Computed values

[r²SCAN+rVV10] Ru4GeSi [P-6m2]: net magnetic moment μ = 0.4 μB/atom
[PET-MAD-S 1.6+D3(BJ) (machine-learned potential)] Cd2SeTe [P3m1]: heat of formation = -0.6 eV atom⁻¹
[r2SCAN] AlInO6Sc2 [P-6m2]: mean atomic volume = 12 Å³/atom
[LAK] InGa2BN4 [P3m1], at 12 GPa: average electron effective mass = 0.27 mₑ
[PBEsol] SeSn2Te [R-3m], pressure: 6 GPa: volumetric strain = -9.122 %
[PBE] S8Sn3Zr [R-3m], under biaxial strain of +0.75% in the (0001) plane (remark: without LO-TO splitting): highest-frequency Γ mode without LO–TO splitting = 315 cm^-1
[PBEsol] Mg3O5Zn2 [R-3m], uniaxially strained by -3% along [1-100]: lattice parameter a = 2.937 Å, lattice parameter c = 36.87 Å, mass per unit volume = 5.035 g/cm^3, mean nearest-neighbor separation = 2.070 Å, smallest first-neighbour distance of oxygen = 2.061 Å, longest O bond length in the first coordination shell = 2.151 Å
[PBE+D3(BJ)] β-Cl4Re [P2/c], +2% strain along [001], no Poisson relaxation: mean nearest-neighbor separation = 2.339 Å, smallest first-neighbour distance of chlorine = 2.276 Å, longest Cl bond length in the first coordination shell = 2.464 Å
[rVV10] MgGe2SiO5 [P3m1]: heat of formation = -1.6 eV atom⁻¹
[PBE] AgAu2Ga [P-6m2]: calculated band gap Eg = 0.0 eV
[r2SCAN] cubic perovskite O3PbV: mean atomic volume = 12 Å³/atom; vs experiment: O3PbV (P4mm): volume 13.49 Å³/atom (293 K, diffraction)
[AM05] Ni6BSi2 [P-62m]: calculated band gap Eg = 0.0 eV
[MACE-MPA-0 (machine-learned potential)] CoPtSi4 [I4_1/amd]: single-crystal elastic constant C44 = 45.27 GPa
[PBEsol] K2TeBrF6 [Fm-3m], at 2 GPa: mean atomic volume = 21 Å³/atom
[PBE] Hf3Zr3Ti2O16 [C2], +1% biaxial strain in the (010) plane: lattice parameter a = 11.62 Å, unit cell dimension b = 5.035 Å, lattice parameter c = 10.21 Å, mass per unit volume = 7.069 g/cm^3, mean nearest-neighbor separation = 1.985 Å, smallest first-neighbour distance of titanium = 1.846 Å
[PBE] S4TiV [P-3m1], keeping the HfVS4 lattice: net magnetic moment μ = 0.2 μB/atom
[PET-OMAD-S (machine-learned potential)] Cl6Cs2CuSc [P-3m1] (remark: without LO-TO splitting): highest-frequency Γ mode without LO–TO splitting = 301 cm^-1
[BLYP] zinc-blende BP [F-43m] (remark: doubtful: it includes the strain energy of another functional's geometry): heat of formation = -0.4 eV atom⁻¹; vs experiment: formation enthalpy -27.6 kcal/mol (cubic, 298 K)
[PBE] t-HfO2: lowest optical-branch frequency at the BZ center (negative for an imaginary mode) = 41.66 cm^-1, one-third of the trace of the high-frequency dielectric tensor = 5.024; vs experiment: HfO2 (phase not stated): electronic permittivity 4 (from refractive index squared)
[MACE-MPA-0 (machine-learned potential)] Ba2O6PbTi [Fm-3m]: mean atomic volume = 15 Å³/atom
[rigid-ion Morse (force field)] BaO6SrTi2 [Fm-3m], shear strain of +3% between the [110] and [001] directions: E_strained − E_unstrained = 4.493 meV/atom, shearing stress (τ) = 3.851 GPa
[PBE+rVV10L] HfNbO4 [P-4m2]: mean atomic volume = 11 Å³/atom
[PBE] Mg3PbS4 [R3m]: calculated minimum direct energy gap = 1.765 eV
[LDA] CoMn2Ni [Pmmm], under biaxial strain of +2% in the (001) plane: density of states N(E) averaged over approximately EF ± 0.4 eV = 1.364 states/eV per atom, highest spin magnetic moment among all atomic sites = 2.085 Bohr magnetons
[LDA] In2Te3 [P3m1]: mean atomic volume = 36 Å³/atom; vs experiment: In2Te3 (F-43m): volume 35.18 Å³/atom (diffraction)
[SevenNet-l3i5 (machine-learned potential)] CdSeTeZn [P3m1]: mean atomic volume = 30 Å³/atom
[PBE] B2 NiZn (remark: doubtful: the cell is unstable against strain in DFT): single-crystal elastic constant C11 = 137.7 GPa, single-crystal elastic constant C12 = 151.2 GPa, single-crystal elastic constant C44 = 105.6 GPa
[PBEsol] cubic perovskite CsF3Mn, keeping the CsCdF3 lattice: mean nearest-neighbor separation = 2.413 Å, average distance from the Mn site to its 6 nearest neighbors = 2.229 Å
[PBEsol] FePt [R-3m]: mass per unit volume = 15.31 g/cm^3, mean nearest-neighbor separation = 2.665 Å, lattice parameter a = 2.695 Å, lattice parameter c = 12.98 Å, shortest Pt nearest-neighbor distance = 2.665 Å; vs experiment: FePt (P4/mmm): density 15.5 g/cm³ (equiatomic permanent-magnet alloy)
[PBEsol] N5Nb4Ta [P-6m2]: density of states N(E) averaged over approximately EF ± 0.2 eV = 0.105 states/eV per atom
[PBEsol] Hf4N5Zr [R-3m], pressure: 15 GPa: lattice parameter a = 3.130 Å, lattice parameter c = 38.51 Å, mass per unit volume = 13.34 g/cm^3, mean nearest-neighbor separation = 2.207 Å, smallest first-neighbour distance of nitrogen = 2.190 Å, longest N bond length in the first coordination shell = 2.251 Å
[PBE] O6Pb2TiZr [P4/mmm], input structure in space group P4/mmm: heat of formation = -2.3 eV atom⁻¹